## CoAg₂PdIn₂ (space group P3m1, trigonal)
PET-OMat-S (machine-learned potential) results
shear modulus (Hill average): 19.80 GPa
Young's modulus (Hill average): 55.62 GPa
elastic constant C11: 154.5 GPa
elastic constant C12: 82.95 GPa
elastic constant C13: 60.49 GPa
elastic constant C33: 158.1 GPa

## InAl2N2As (space group P3m1)
PET-OMAD-S (machine-learned potential) results
shear modulus (Hill average): 42.19 GPa
Young's modulus (Hill average): 112.4 GPa
elastic constant C11: 158.8 GPa
elastic constant C12: 86.14 GPa
elastic constant C13: 71.33 GPa
elastic constant C33: 236.3 GPa

## AgAu3Ga4O8 (space group R-3m)
MACE-MPA-0 (machine-learned potential) results
shear modulus (Hill average): 48.53 GPa
Young's modulus (Hill average): 129.2 GPa
elastic constant C11: 183.8 GPa
elastic constant C12: 76.60 GPa
elastic constant C13: 80.92 GPa
elastic constant C33: 351.9 GPa

## Zn₂AuAl (space group P4/mmm, tetragonal)
DFT-PBEsol results
shear modulus (Hill average): 16.19 GPa
Young's modulus (Hill average): 46.24 GPa
elastic constant C11: 149.2 GPa
elastic constant C12: 95.31 GPa
elastic constant C13: 80.85 GPa
elastic constant C33: 153.7 GPa

## Ti₂Fe₂Ir₄CoNi₃Ga₄ (space group Fmm2, orthorhombic)
PET-OMat-S (machine-learned potential) results
shear modulus (Hill average): 74.93 GPa
Young's modulus (Hill average): 196.9 GPa
Poisson's ratio (Hill average): 0.314
longitudinal speed of sound in a polycrystal: 4.870 km/s
transverse speed of sound in a polycrystal: 2.537 km/s
elastic Debye temperature: 356.9 K

## InGaAlSb₃ (space group Cm, monoclinic)
SevenNet-0 (machine-learned potential) results
shear modulus (Hill average): 14.02 GPa
Young's modulus (Hill average): 37.75 GPa
Poisson's ratio (Hill average): 0.346
Vickers hardness (empirical estimate): 2.117 GPa
longitudinal speed of sound in a polycrystal: 3.466 km/s
transverse speed of sound in a polycrystal: 1.682 km/s

## Lu₂Si₂S₇ (space group C2/m, monoclinic)
DFT-PBEsol results
shear modulus (Hill average): 25.81 GPa
Young's modulus (Hill average): 67.36 GPa
Poisson's ratio (Hill average): 0.305
longitudinal speed of sound in a polycrystal: 4.718 km/s
transverse speed of sound in a polycrystal: 2.499 km/s

## C5H9NSe3S (space group P1)
MACE-MPA-0+D3(BJ) (machine-learned potential) results
shear modulus (Hill average): 2.50 GPa
Young's modulus (Hill average): 6.89 GPa
Poisson's ratio (Hill average): 0.379

## In₂GaSe₂S (space group P3m1, trigonal)
SevenNet-l3i5+D3(BJ) (machine-learned potential) results
shear modulus (Hill average): 12.20 GPa
Young's modulus (Hill average): 32.43 GPa
elastic constant C11: 68.91 GPa
elastic constant C12: 34.37 GPa
elastic constant C13: 13.14 GPa
elastic constant C33: 42.48 GPa

## Co4NiCu3 (space group R-3m)
EAM (force field) results
shear modulus (Hill average): 65.54 GPa
Young's modulus (Hill average): 172.7 GPa
elastic constant C11: 272.4 GPa
elastic constant C12: 114.1 GPa
elastic constant C13: 89.96 GPa
elastic constant C33: 288.7 GPa

## ZnSc2GeN4 (space group I-42m)
PET-OMat-S (machine-learned potential) results
shear modulus (Hill average): 53.13 GPa
Young's modulus (Hill average): 141.4 GPa
elastic constant C11: 183.9 GPa
elastic constant C12: 119.1 GPa
elastic constant C13: 112.3 GPa
elastic constant C33: 195.2 GPa

## Ti₃WAl₂ (space group P4/mmm, tetragonal)
PET-OMat-S (machine-learned potential) results
shear modulus (Hill average): 59.48 GPa
Young's modulus (Hill average): 154.3 GPa
elastic constant C11: 179.1 GPa
elastic constant C12: 125.5 GPa
elastic constant C13: 94.59 GPa
elastic constant C33: 162.3 GPa

## InOBr (space group Pmmn)
rev-vdW-DF2 results
shear modulus (Hill average): 20.01 GPa
Young's modulus (Hill average): 50.08 GPa
Poisson's ratio (Hill average): 0.251

## Ta₃Mo₄ (space group I4mm, tetragonal)
PET-OMat-S (machine-learned potential) results
shear modulus (Hill average): 76.65 GPa
Young's modulus (Hill average): 206.5 GPa
energy relative to the I4/mmm structure: 47.24 meV/atom
Poisson's ratio (Hill average): 0.347
longitudinal speed of sound in a polycrystal: 4.993 km/s
transverse speed of sound in a polycrystal: 2.415 km/s

## TaNbPt (space group P4/nmm)
SevenNet-l3i5 (machine-learned potential) results
shear modulus (Hill average): 42.36 GPa
Young's modulus (Hill average): 118.3 GPa
elastic constant C11: 228.2 GPa
elastic constant C12: 171.5 GPa
elastic constant C13: 166.9 GPa
elastic constant C33: 243.0 GPa

## Pb4GeSe3Te2 (space group R-3m)
PET-OMat-S (machine-learned potential) results
shear modulus (Hill average): 22.16 GPa
Young's modulus (Hill average): 56.70 GPa
elastic constant C11: 69.14 GPa
elastic constant C12: 23.53 GPa
elastic constant C13: 34.67 GPa
elastic constant C33: 61.84 GPa

## ScTiPt (space group P-62m)
PET-OMat-S (machine-learned potential) results
shear modulus (Hill average): 29.71 GPa
Young's modulus (Hill average): 82.31 GPa
elastic constant C11: 152.9 GPa
elastic constant C12: 120.9 GPa
elastic constant C13: 90.72 GPa
elastic constant C33: 165.6 GPa

## W₂RuPt₉ (space group P4/mmm, tetragonal)
PET-OMat-S (machine-learned potential) results
shear modulus (Hill average): 80.05 GPa
Young's modulus (Hill average): 217.0 GPa
elastic constant C11: 330.0 GPa
elastic constant C12: 206.8 GPa
elastic constant C13: 215.4 GPa
elastic constant C33: 316.8 GPa

## KrF₃ (space group P2₁/c, monoclinic)
PET-MAD-S 1.6+D3(BJ) (machine-learned potential) results
shear modulus (Hill average): 6.61 GPa
Young's modulus (Hill average): 16.47 GPa
Poisson's ratio (Hill average): 0.246

## wolframite-type magnesium molybdate
SevenNet-l3i5 (machine-learned potential) results
shear modulus (Hill average): 46.54 GPa
Young's modulus (Hill average): 124.7 GPa
Poisson's ratio (Hill average): 0.339
longitudinal speed of sound in a polycrystal: 6.535 km/s
transverse speed of sound in a polycrystal: 3.223 km/s
elastic Debye temperature: 478.9 K

## Zn₂SeO (space group P4̄m2, tetragonal)
DFT-PBEsol results
shear modulus (Hill average): 31.07 GPa
Young's modulus (Hill average): 83.97 GPa
elastic constant C11: 158.3 GPa
elastic constant C12: 70.05 GPa
elastic constant C13: 79.09 GPa

## CdHg₃BeTe₅ (space group R3m, rhombohedral)
MACE-MPA-0+D3(BJ) (machine-learned potential) results
shear modulus (Hill average): 12.60 GPa
Young's modulus (Hill average): 34.44 GPa
elastic constant C11: 61.45 GPa
elastic constant C12: 35.03 GPa
elastic constant C13: 29.13 GPa
elastic constant C33: 80.51 GPa

## RbMgCuTe₂ (space group I4̄m2, tetragonal)
AM05 results
shear modulus (Hill average): 11.53 GPa
Young's modulus (Hill average): 29.47 GPa
elastic constant C11: 55.91 GPa
elastic constant C12: 6.75 GPa
elastic constant C13: 11.19 GPa

## K₃Mg₂F₇ (space group I4/mmm, tetragonal)
PET-MAD-S 1.6 (machine-learned potential) results
shear modulus (Hill average): 36.47 GPa
Young's modulus (Hill average): 91.65 GPa
elastic constant C11: 127.2 GPa
elastic constant C12: 32.15 GPa
elastic constant C13: 33.23 GPa
elastic constant C33: 113.8 GPa

## Zn3Bi2S2Cl8 (space group C2/m)
SevenNet-l3i5+D3(BJ) (machine-learned potential) results
shear modulus (Hill average): 13.07 GPa
Young's modulus (Hill average): 34.96 GPa
Poisson's ratio (Hill average): 0.337

## Fe2RhCo2NiGa2 (space group P-4m2)
SevenNet-l3i5 (machine-learned potential) results
shear modulus (Hill average): 32.04 GPa
Young's modulus (Hill average): 91.01 GPa
elastic constant C11: 256.0 GPa
elastic constant C12: 122.3 GPa
elastic constant C13: 190.6 GPa
elastic constant C33: 206.9 GPa

## LiVPtZn (space group F-43m), on the lattice of LiNbPtZn
PET-OMat-S (machine-learned potential) results
shear modulus (Hill average): 40.91 GPa
Young's modulus (Hill average): 104.8 GPa
elastic constant C11: 110.9 GPa
elastic constant C12: 64.20 GPa
elastic constant C44: 59.55 GPa
Poisson's ratio (Hill average): 0.281

## face-centered cubic palladium
SevenNet-l3i5 (machine-learned potential) results
shear modulus (Hill average): 53.12 GPa
Young's modulus (Hill average): 144.0 GPa
elastic constant C11: 204.0 GPa
elastic constant C12: 147.3 GPa
elastic constant C44: 80.80 GPa
Poisson's ratio (Hill average): 0.355
experiment: shear modulus 43 GPa (polycrystal), Young's modulus 117 GPa (cold worked), C11 227 GPa (single crystal), C12 176 GPa (single crystal, 300 K), C44 71.73 GPa (fcc, single crystal, 300 K, adiabatic), Poisson's ratio 0.39 (fcc)

## Hf₂NbTl (space group Cmcm, orthorhombic)
PET-OMat-S (machine-learned potential) results
shear modulus (Hill average): 41.55 GPa
Young's modulus (Hill average): 110.8 GPa
Poisson's ratio (Hill average): 0.333
longitudinal speed of sound in a polycrystal: 3.593 km/s
transverse speed of sound in a polycrystal: 1.796 km/s
elastic Debye temperature: 217.1 K

## Cr₂Pd₃Pt₃ (space group Fmmm, orthorhombic)
MACE-MPA-0 (machine-learned potential) results
remark: not the ground state
shear modulus (Hill average): 90.49 GPa
Young's modulus (Hill average): 236.1 GPa
highest zone-centre vibration of the computed cell: 230.9 cm⁻¹
Poisson's ratio (Hill average): 0.305
longitudinal speed of sound in a polycrystal: 4.818 km/s
transverse speed of sound in a polycrystal: 2.553 km/s

## BaSrMgGa2P4 (space group Cm)
SevenNet-l3i5 (machine-learned potential) results
shear modulus (Hill average): 21.42 GPa
Young's modulus (Hill average): 55.79 GPa
Poisson's ratio (Hill average): 0.302
longitudinal speed of sound in a polycrystal: 4.315 km/s
transverse speed of sound in a polycrystal: 2.298 km/s
elastic Debye temperature: 267.6 K

## Ag₃Mn₃VTe₈ (space group R3̄m, rhombohedral)
PET-OMat-S (machine-learned potential) results
shear modulus (Hill average): 12.80 GPa
Young's modulus (Hill average): 35.12 GPa
elastic constant C11: 66.66 GPa
elastic constant C12: 28.93 GPa
elastic constant C13: 39.45 GPa
elastic constant C33: 61.69 GPa